First-principles data

Q: What does LDA give for a sheet of GeSb2Te4 (remark: doubtful)?
A: The valence band maximum below the vacuum level is 5.4 eV.

Task: estimate the PBE+D3(BJ) result for the point defect Sb_S (site 5 of 5) in Sn4S5Se3 (P1) (on 1 of 10 sublattice sites).
Answer: unit cell dimension a 3.752 Å, b-axis lattice constant 6.447 Å, length of lattice vector c 12.44 Å, ⟨dNN⟩ (dopant site, 3-fold coordination) 2.987 Å and relative change in mean atomic volume 0.601 %

Task: estimate the PET-MAD-S 1.6+D3(BJ) (machine-learned potential) result for the point defect Se_P (site 4 of 5) in In6P5As (P1) (on 1 of 10 sublattice sites).
Answer: ΔE_sub -0.4 eV

Q: What does PBE+D3 give for the (1 0 0) surface plane of AuCuAl4 (I422) (6.2 Å thick film)?
A: The WF is 4.4 eV.

Task: estimate the revPBE+D3(BJ) result for an atomically thin sheet of InTeI (P2_1/c) (thickness 1 layer).
Answer: calculated Eg 1.4 eV

Q: What does PBEsol+D3(BJ) give for the (11-20) surface plane of Ga2AsBi (P3m1) (6.5 Å thick film) (remark: doubtful: it includes the strain energy of another functional's geometry)?
A: The E_surf is 0.6 J m-2.

Task: estimate the HSE06 result for the (11-20) surface of Li5NCl2 (R-3m) (7.2 Å film).
Answer: conduction band minimum below the vacuum level 1.6 eV

Task: estimate the LAK result for the (10-10) surface plane of 2H-AlN (8.1 Å thick film) (remark: doubtful: it includes the strain energy of another functional's geometry).
Answer: E_surf 2.3 J m-2

Q: What does PBEsol give for the point defect Zr_La in LaAgPb5 (P4/mmm) (on 1 of 4 sublattice sites)?
A: The ΔE_sub is 2.4 eV.

Q: What does GFN1-xTB (tight binding) give for Al5In3P6As2 (C2)?
A: The atomic volume is 23 A^3/atom.

Q: What does PBEsol give for MnP (Pnma)?
A: The atomic volume is 11 A^3/atom.
When it is measured, the volume is 12.34 Å³/atom (diffraction).

Task: estimate the PBE result for the (11-20) surface of AlB2P3 (P3m1) (5.1 Å film).
Answer: E_surf 1.0 J m-2

Task: estimate the PBE0@PBE result for CsGaSe3 (P2_1/c).
Answer: calculated Eg 3.4 eV
When it is measured, the band gap is 2.17 eV (monoclinic, one-dimensional chains with diselenide units, powder, UV/vis diffuse reflectance).

Q: What does MS2 give for the (11-20) surface plane of Al2GaNP2 (P3m1) (7.3 Å thick film)?
A: The calculated Eg is 1.8 eV.

Task: estimate the LDA result for a sheet of SnPtS2Se2 (C2/m) (2 layers).
Answer: valence band maximum below the vacuum level 5.9 eV

Task: estimate the r²SCAN result for NbWAlC (P6_3mc).
Answer: near-Fermi-level density of states (DOS, window half-width ≈ 0.4 eV) 0.417 states/eV per atom

Task: estimate the PBEsol result for the point defect Ti_Ga (next to 4 Sb) in In2Ga2AsSb3 (P1) (on 1 of 8 sublattice sites) (remark: doubtful: the moment doesn't fit the electron count, so bands are partly filled on this k-mesh).
Answer: net magnetic moment of the simulation cell (spin only) 0.750 Bohr magnetons and highest spin magnetic moment among all atomic sites 0.581 Bohr magnetons

Q: What does PBEsol give for a sheet of HfTaSe4 (under -3% of biaxial strain in its plane)?
A: The near-Fermi-level density of states (DOS, window half-width ≈ 0.4 eV) is 0.363 states/eV per atom.

Q: What does PBE give for the (1 0 0) surface plane of Ni2Cu5 (C2/m) (11.9 Å thick film) (remark: doubtful)?
A: The near-Fermi-level density of states (DOS, window half-width ≈ 0.2 eV) is 0.676 states/eV per atom.

Task: estimate the LDA result for the (11-20) surface plane of BaSn5 (P6/mmm) (8.0 Å thick film) (remark: doubtful: it includes the strain energy of another functional's geometry).
Answer: E_surf 0.6 J m-2

Q: What does optB88-vdW give for the point defect Si_In (next to 1 In and 3 Se) in In2TeSe (P6_3mc) (on 1 of 16 sublattice sites)?
A: The calculated energy gap between occupied and unoccupied states is 0.000 eV.

Q: What does PET-MAD-S 1.6+D3(BJ) (machine-learned potential) give for an atomically thin sheet of SnO (Pmn2_1) (thickness 1 layer)?
A: The cleavage energy is 0.3 J m-2.

Task: estimate the PET-OMat-S (machine-learned potential) result for the point defect Zn_Ga in Th2Ga (I4/mcm) (on 1 of 8 sublattice sites).
Answer: ΔE_sub 0.7 eV

Task: estimate the PBEsol result for the (010) surface of Ta2GeSi3 (Amm2) (7.0 Å film).
Answer: near-Fermi-level density of states (DOS, window half-width ≈ 0.2 eV) 0.637 states/eV per atom

Task: estimate the LDA result for the (11-20) surface plane of R8 Si (R-3) (film thickness: 7.1 Å, termination: H).
Answer: calculated Eg 1.3 eV
Experiment gives bulk Si (diamond, Fd-3m) a band gap of 1.14 eV (298 K).

Task: estimate the r2SCAN+D3(BJ)-ATM result for the point defect S_Br in a sheet of AuBr (on 1 of 18 sublattice sites) (remark: doubtful: it includes the strain energy of another functional's geometry).
Answer: ΔE_sub 1.1 eV

Task: estimate the PBE result for the neutral point defect Li_Ti in LiTiO2 (I4_1/amd) (32-atom supercell).
Answer: near-Fermi-level density of states (DOS, window half-width ≈ 0.4 eV) 0.280 states/eV per atom

Task: estimate the PBEsol result for the (010) surface of PdSe2 (Pa-3) (6.3 Å film).
Answer: E_surf 0.3 J m-2

Q: What does LDA give for the (11-20) surface plane of AlCu (P-6m2) (9.7 Å thick film)?
A: The calculated Eg is 0.0 eV.
When bulk AlCu (body-centered orthorhombic) is measured, the band gap is 0 eV (metallic, no gap).

Q: What does PBEsol give for the (0 1 0) surface plane of γ-Y2Si2O7 (5.4 Å thick film)?
A: The valence band maximum below the vacuum level is 6.3 eV.

Q: What does PBEsol give for the point defect N_O (site 1 of 3) in HfSi3O8 (C2/m) (doped with 6.25% nitrogen)?
A: The net magnetic moment of the simulation cell (spin only) is 1 Bohr magnetons and the highest spin magnetic moment among all atomic sites is 0.604 Bohr magnetons.

Task: estimate the rigid-ion Morse (force field) result for the (0 1 0) surface plane of Zn2SiO4 (Pbam) (14.1 Å thick film).
Answer: E_surf 1.6 J m-2